Simulation summary

r2SCAN meta-GGA gives Zr4CuSb7 (P4bm) an average Bader charge of Zr of 1.46 e, an average Bader charge of Cu of -0.32 e and an average Bader charge of Sb of -0.79 e. r2SCAN+rVV10 predicts that LiOH (No. 129) has a slope of Eg versus pressure of 158 meV/GPa, a computed hydrostatic deformation potential of the gap (dE_g/dlnV) of -3.41 eV, a computed direct-gap volume deformation potential aV of -3.41 eV and a bulk modulus B of 21.6 GPa. As measured, it has a bulk modulus of 11.4 GPa (neutron powder diffraction). r2SCAN+rVV10 gives C10H7ClN2O2 (P21) a valence-band separation Ev1 − Ev2 of 0.10 eV. r2SCAN meta-GGA predicts that ZnRu3 (No. 187) has a ρλ along the worst axis of 22.4 ×10⁻¹⁶ Ω m². r2SCAN meta-GGA predicts that AuMg8 (No. 139) has an imaginary dielectric function ε2 (interband only) at 0.5 eV of 110, an imaginary dielectric function ε2 (interband only) at 0.75 eV of 76, an imaginary dielectric function ε2 (interband only) at 1 eV of 50, an imaginary dielectric function ε2 (interband only) at 1.25 eV of 41, an imaginary dielectric function ε2 (interband only) at 1.5 eV of 39 and an imaginary dielectric function ε2 (interband only) at 2 eV of 14. r2SCAN+rVV10 predicts that KRb2Cs2Sb2As2 (No. 12) has a computed band gap of 0.00 eV. r2SCAN meta-GGA gives SrNb(PO4)2 (C2/m) an E(VB) − E(VB−1) in the spin channel of the valence-band maximum of 2.86 eV. r2SCAN meta-GGA gives Cu2O(SeO3) (P213) a formation energy from the elements of -0.78 eV/atom.